Computed values

Crystal & Space group & System & Theory & Remark & Computed bandgap [eV] & experimental value \\
\hline
hafnium titanate (HfTiO$_4$) & No. 26 & -1.5% (100) biaxial strain & AM05 & - & 2.73 & HfTiO4 (orthorhombic, Pbcn): optical gap = 3.42 eV (nanostructure, nanocrystalline sputtered film, allowed indirect transition, optical transmission) \\
thallium bismuth sulfide (TlBiS$_2$) & No. 166 & - & GW (G₀W₀@PBE) & - & 0.55 & band gap = 0.4 eV \\
BAlNSb & No. 25 & external pressure of 12 GPa & LDA & - & 0.00 & - \\
PbSb2O6-type SrSb2O6 & P-31m & - & PBEsol & - & 2.73 & band gap = 5.0 eV (powder, optical) \\
NaCuH$_2$O$_2$ & No. 5 & - & HSE03 & - & 3.37 & - \\
Sr$_2$OF$_2$ & No. 65 & - & HSE06@PBE & - & 4.48 & - \\
Ga$_4$AlPAs$_4$ & No. 160 & - & r²SCAN & - & 1.31 & - \\
Sr$_2$OCl$_2$ & No. 65 & - & HSE06@PBE & - & 5.07 & - \\
Sn2Ge3Te5 & C2/m & +0.5% biaxial strain in the (001) plane & PBEsol & - & 0.00 & - \\
zinc blende boron antimonide & - & - & GW (G₀W₀@PBE) & - & 1.15 & - \\
SnBiInTe4 & - & sheet, -0.75% biaxial strain in its plane & HSE06@PBE & doubtful: the step to a band edge, which was taken from another method's bands, may not hold here & 0.51 & - \\
RbNaH$_2$O$_2$ & No. 6 & uniaxial [001] strain of -3%, laterally clamped & HSE06@PBE & - & 4.38 & - \\